Computed values

PaCo (Cmcm) was studied in r²SCAN, where its crystallographic density Dx equals 13.16 g/cm³, its ΔE vs. competing phases equals -9 meV atom⁻¹, its atomisation energy per atom equals 5.75 eV/atom and its density of states at the Fermi level equals 1.07 per eV per atom.
Within r²SCAN+rVV10, ZnGa2SiAs4 (P-42m) is found to have a crystallographic density Dx of 5.06 g/cm³, a ΔE vs. competing phases of 23 meV atom⁻¹ and an atomisation energy per atom of 3.43 eV/atom.
Within r²SCAN, Sn4B2O11 (Pnc2) is found to have a calculated smallest direct gap of 1.97 eV.
TeSe3O (P1) was studied in derived from a search for surface states (r²SCAN+rVV10) (remark: a learned potential puts a cut that couldn't be used 0.14 J/m² lower), where its surface band gap as a percentage of the bulk gap at the semi-local level equals 58 %.
The (010) surface of CoCuIn2Sn4 (C2/m) (no spin) was studied in r²SCAN, where its work function equals 4.29 eV.
Fe3Rh2Ga (Immm) was studied in r²SCAN, where its crystallographic density Dx equals 9.51 g/cm³, its ΔE vs. competing phases equals 16 meV atom⁻¹, its atomisation energy per atom equals 4.97 eV/atom and its density of states at the Fermi level equals 0.36 per eV per atom.
Within r²SCAN, CoPd (P-3m1) (remark: the magnetic order is undecided) is found to have a magnetization M of 1.14 Bohr magnetons per atom. When CoPd (alloy, Fm-3m) is measured, the saturation moment per atom is 1.165 μB (magnetic induction).
The (10-1) surface of Li11InMo6O24 (P1) was studied in r²SCAN, where its E_surf equals 0.38 J/m^2.